Simulation summary

crystal  space group  system  functional  remark  result  experiment
O4 Si1 Sn1  #82  cell parameters taken from GeSiO4  HSE03  -  calculated minimum vertical band gap 5.254 eV  -
C1 Nb1 Ti1  #156  -  r²SCAN  without LO-TO splitting  highest phonon wavenumber at q = 0 (without LO–TO splitting) 612 cm^-1  -
C1 Mo2 N1 Ta2  #119  -  PBE  -  density of states within about 0.2 eV of the Fermi energy 0.469 states/eV per atom  -
AlAs (aluminium arsenide)  -  at 4 GPa  GW (G₀W₀@PBE)  -  calculated minimum vertical band gap 3.402 eV  AlAs (zincblende, F-43m) at ambient pressure: smallest direct gap 3.02 eV (300 K)
Mo1 Ta1 W2  #123  cell parameters taken from TiTaW2  LDA  -  density of states within about 0.2 eV of the Fermi energy 0.394 states/eV per atom; average vF 7.851 10⁵ m/s  -
Mo1 W1  #129  -  PBEsol  -  cell parameter a 3.143 Å; cell parameter along the c axis 6.288 Å; mass density 14.96 g/cm³; average nearest-neighbor distance ⟨dNN⟩ 2.719 Å  -
Fe1 Hf1 Si1  #62  -  PBEsol  -  density of states within about 0.4 eV of the Fermi energy 0.536 states/eV per atom; VRH shear modulus G 104.3 GPa; polycrystalline Young's modulus (Hill) 266.2 GPa; ν (Hill average) 0.276; polycrystalline P-wave velocity 5.724 km s⁻¹; vt (polycrystal) 3.183 km s⁻¹  -
Ag2 Al1 Cu1  #156  -  PBE  -  density of states within about 0.2 eV of the Fermi energy 0.289 states/eV per atom; average vF 8.708 10⁵ m/s  -
NbAl2Ir  P4/mmm  -  PBE  -  atomic volume 15.4 Å³ per atom  -
rock-salt strontium monotelluride  #225  +1.2% (110) biaxial strain  PBE  doubtful  electron effective mass 0.36 m_e  -
ZnO (zinc monoxide)  -  -1% (0001) biaxial strain  Tersoff (force field)  -  atomic volume 11.7 Å³ per atom  unstrained ZnO (P63mc): volume 11.90 Å³/atom (293 K, diffraction)
TaNbC2  P4/mmm  1 + 1 superlattice  MACE-MPA-0 (machine-learned potential)  -  bulk modulus B0 362 GPa  -